Simulation summary

At the r2SCAN level, Rb2AgNiF6 (Fm-3m) shows a largest spin moment on one atom of 1.510 μB.

At the LDA level, VWN2Se2 (P4/mmm) shows a largest spin moment on one atom of 0.117 μB.

At the HSE06 level, a freestanding sheet of HgNiCl4 shows a largest spin moment on one atom of 1.674 μB.

At the HSE06 level, Li2NiMn3O8 (R-3m) (+1% (0001) biaxial strain) (remark: not the ground state) shows a largest spin moment on one atom of 2.717 μB. When LiNi0.5Mn1.5O4 (P4332) is measured, the ordered moment is 2.8 μB (for Mn, at 5 K, by neutron diffraction, on a powder).

According to PBE+U, AgCrSnO4 (Imma) has a largest spin moment on one atom of 3.000 μB.

According to LDA+U, rhodochrosite (manganese carbonate) (-1.5% (10-10) biaxial strain) has a largest spin moment on one atom of 4.578 μB. In experiments on unstrained MnCO3 (calcite, R-3c), the ordered moment is 5 μB (for Mn).

At the revPBE level, LaSb2FeO6 (R3) (at 7.5 GPa) shows a largest spin moment on one atom of 3.873 μB.

According to PBEsol, nickel oxide (NiO) (R-3m) (+2.4% axial strain along [0001] at fixed cross-section) has a largest spin moment on one atom of 1.278 μB, an energy relative to the unstrained cell of 4.181 meV/atom and a uniaxial stress, positive in tension of 6.720 GPa. Experimentally, unstrained NiO (rhombohedral, R-3m) has an ordered moment of 2 μB (for Ni, neutron diffraction).

According to PBE, vanadium monoselenide (VSe) (Cmcm) has a largest spin moment on one atom of 2.034 μB.

According to r2SCAN+rVV10, BaMnSb2 (I4/mmm) (at 0.5 GPa) has a largest spin moment on one atom of 4.093 μB. Experimentally, BaMnSb2 (I4/mmm) has an ordered moment of 3.95 μB (for Mn, at 4 K, by neutron diffraction, on a single crystal).

At the PBE0 level, orthorhombic lutetium chromite (remark: not the ground state) shows a largest spin moment on one atom of 2.421 μB. When it is measured, the ordered moment is 2.51 μB (for Cr, 4.2 K).

According to HSE06, Bi2FeGaO6 (R3) has a largest spin moment on one atom of 4.182 μB.

At the PBE+U level, Gd6Cu7Zn16 (I-42m) shows a largest spin moment on one atom of 6.970 μB.

At the r2SCAN level, LiBVO4 (Pnma) shows a largest spin moment on one atom of 1.080 μB.

According to LDA, ilmenite-type MnGeO3 (R-3) (-2.4% uniaxial strain along [0001]) has a largest spin moment on one atom of 4.331 μB. Experiment gives unstrained MnGeO3 (R-3) an ordered moment of 4.6 μB (for Mn, 4.2 K, time-of-flight neutron powder diffraction).

At the r2SCAN level, La2Mn2SiO7 (P2_12_12) shows a largest spin moment on one atom of 4.370 μB.